{"compound": "AlBAs2", "space_group": "R3m", "method": "GW (G0W0@PBE)", "calculated smallest direct gap [eV]": 1.321}
{"compound": "CaPb₃", "space_group": "Pm3̄m, no. 221", "method": "GGA-PBEsol", "remark": "without LO-TO splitting", "top optical phonon [cm-1]": 154}
{"compound": "geikielite (MgTiO₃)", "space_group": "R3̄, no. 148", "system": "at 5 GPa", "method": "GGA-PBEsol", "change in volume [%]": -2.697}
{"compound": "RhGa3", "space_group": "Pm-3m", "method": "PET-OMAD-S (machine-learned potential)", "volume [Å³/atom]": 14.6, "experiment": "RhGa3 (Cmc21): volume = 15.56 Å³/atom (diffraction)"}
{"compound": "CaZn₂As₂", "space_group": "P3̄m1, no. 164", "method": "GGA-PBEsol", "hole mass (harmonic mean over directions) [m_e]": 0.143}
{"compound": "ordered Sc₀.₅In₀.₅N", "space_group": "P4̄m2, no. 115", "system": "+2.4% uniaxial strain along [001], other dimensions held", "method": "WC", "calculated smallest direct gap [eV]": 1.798}
{"compound": "zinc-blende TiC", "method": "PET-MAD-S 1.6+D3(BJ) (machine-learned potential)", "volume [Å³/atom]": 13.0, "experiment": "TiC (Fm-3m): volume = 10.13 Å³/atom (diffraction)"}
{"compound": "TiTaCN", "space_group": "P3m1", "system": "on the lattice of ZrTaCN", "method": "revPBE", "calculated band gap [eV]": 0.00}
{"compound": "tetragonal BaO₂", "system": "+4.5% shear strain between [110] and [001]", "method": "GW (G0W0@PBE)", "calculated smallest direct gap [eV]": 3.923}
{"compound": "NbWRhAl", "space_group": "P4mm", "method": "r²SCAN", "energy of formation [eV/atom]": -0.30}
{"compound": "PtCuAl₂", "space_group": "P2/m, no. 10", "method": "GGA-PBE", "energy of formation [eV/atom]": -0.48}
{"compound": "GaN", "system": "at 3 GPa", "method": "MACE-MPA-0 (machine-learned potential)", "volume [Å³/atom]": 11.5, "experiment": "GaN (P63mc) at ambient pressure: volume = 11.52 Å³/atom (diffraction)"}
{"compound": "ZnGeN2", "space_group": "R-3m", "system": "-3.6% biaxial strain in the (0001) plane", "method": "PBEsol+D3", "volume [Å³/atom]": 8.8, "experiment": "unstrained ZnGeN2 (Pna21): volume = 11.40 Å³/atom (diffraction)"}
{"compound": "alpha-WC", "system": "+2.4% uniaxial strain along [0001], other dimensions held", "method": "GGA-PBE", "density of states within about 0.2 eV of the Fermi level [states/eV per atom]": 0.138, "Drude plasma energy (mean over directions) [eV]": 3.024, "Drude plasma energy (in the basal plane) [eV]": 2.792, "Drude plasma energy (along c) [eV]": 3.441, "resistivity times mean free path, ρλ (mean over directions) [10⁻¹⁶ Ω m²]": 29.31, "resistivity times mean free path, ρλ (in the basal plane) [10⁻¹⁶ Ω m²]": 32.18}
{"compound": "zinc-blende ZnS", "space_group": "F-43m", "system": "+3% uniaxial strain along [001]", "method": "PET-OMat-S (machine-learned potential)", "mean lattice thermal conductivity at 300 K [W/(m K)]": 29.23, "lattice thermal conductivity across the c axis at 300 K [W/(m K)]": 28.39, "lattice thermal conductivity along the c axis at 300 K [W/(m K)]": 30.93, "mean lattice thermal conductivity at 300 K with a single isotope of each element [W/(m K)]": 31.94, "experiment": "unstrained ZnS (F-43m): thermal conductivity = 27 W/(m K) (300 K); unstrained ZnS (cubic, F-43m): thermal conductivity = 0.27 W/(cm K) (300 K)"}
{"compound": "Sr₂SO", "space_group": "P4/mmm, no. 123", "method": "GGA-PBEsol", "density [g/cm³]": 4.135, "mean distance to the nearest neighbour [Å]": 2.818, "mean distance from O to its 6 nearest neighbours [Å]": 2.820, "mean distance from S to its 6 nearest neighbours [Å]": 2.820}
{"compound": "ordered Ta₀.₅Nb₀.₅Mo", "space_group": "Fm3̄m, no. 225", "method": "GGA-PBEsol", "remark": "without LO-TO splitting", "top optical phonon [cm-1]": 249}
{"compound": "SrMoSe4", "space_group": "I41/a", "method": "GGA-PBEsol", "energy of formation [eV/atom]": -0.70}
{"compound": "AlB2-type HfB₂", "space_group": "P6/mmm, no. 191", "method": "GGA-PBEsol", "elastic constant C33 [GPa]": 475.5, "elastic constant C44 [GPa]": 277.9, "Poisson's ratio (Hill average)": 0.134, "longitudinal speed of sound in a polycrystal [km/s]": 7.304, "transverse speed of sound in a polycrystal [km/s]": 4.749, "elastic Debye temperature [K]": 725.6, "experiment": "Poisson's ratio = 0.118, Debye temperature = 499 K (calorimetric, low temperature, acoustic modes only convention, low-temperature heat capacity)"}
{"compound": "Ag3In", "space_group": "Pmm2", "method": "GGA-PBEsol", "density of states within about 0.2 eV of the Fermi level [states/eV per atom]": 0.286, "shear modulus (Hill average) [GPa]": 24.41, "Young's modulus (Hill average) [GPa]": 67.82, "Poisson's ratio (Hill average)": 0.389, "longitudinal speed of sound in a polycrystal [km/s]": 3.631, "transverse speed of sound in a polycrystal [km/s]": 1.545, "experiment": "Ag3In (alloy, P63/mmc): Young's modulus = 82.3 GPa (303 K, nanoindentation)"}
{"compound": "TaRhAl₂", "space_group": "P4/mmm, no. 123", "method": "r²SCAN", "elastic Debye temperature [K]": 394.2}
{"compound": "AlBN2", "space_group": "P-4m2", "method": "GGA-PBEsol", "volume [Å³/atom]": 8.0}
{"compound": "Cs2PbCl6", "space_group": "Fm-3m", "system": "on the lattice of Cs2PtCl6", "method": "HSE06@PBE", "calculated smallest direct gap [eV]": 2.443}
{"compound": "beta-SiC", "system": "+4.5% biaxial strain in the (110) plane", "method": "GGA-PBEsol", "Poisson's ratio (Hill average)": 0.109, "longitudinal speed of sound in a polycrystal [km/s]": 11.35, "transverse speed of sound in a polycrystal [km/s]": 7.523, "elastic Debye temperature [K]": 1096, "experiment": "unstrained SiC (3C, F-43m): Debye temperature = 1200 K (300 K); unstrained SiC (cubic, F-43m): longitudinal speed of sound = 11.2 km/s; unstrained SiC (phase not stated): transverse speed of sound = 7.6 km/s (macroscopically isotropic); unstrained SiC (β, F-43m): Poisson's ratio = 0.17"}